Calculated properties

Crystal & Space group & Case & Functional & Average volume per atom [Å^3/atom] & experiment \\
\hline
AuYOSe & #67 & - & hybrid DFT (HSE06) & 19 & - \\
TiPt2S2Se4 & P3m1 & at 4 GPa & DFT (LDA) & 18 & - \\
Si3Ge3N8 & R-3m & - & DFT-PBEsol & 9 & - \\
rock-salt ZrN & Fm-3m & +1.2% uniaxial strain along [001] & revTPSS & 12 & unstrained ZrN (Fm-3m): volume 11.99 Å³/atom (diffraction) \\
Mg4HgO5 & I4/m & - & AM05 & 11 & - \\
SnAgSr & #194 & - & rev-vdW-DF2 & 28 & - \\
SnGe$_{4}$C & #119 & at 3 GPa & PET-OMat-S (machine-learned potential) & 20 & - \\
Hf$_{3}$S$_{4}$Te$_{2}$ & #164 & - & r²SCAN+rVV10 & 25 & - \\
PtPd2 & Cmcm & -1.5% uniaxial strain along [001] & PET-OMat-S (machine-learned potential) & 15 & - \\
Ag$_{2}$CuCoPb$_{4}$N$_{2}$ & #139 & - & HISS & 20 & - \\
Cd$_{3}$MgSeTe$_{3}$ & #25 & -2% uniaxial strain along [010] & DFT-PBEsol & 32 & - \\
Al$_{3}$VZr$_{2}$ & #166 & - & DFT (r2SCAN) & 18 & - \\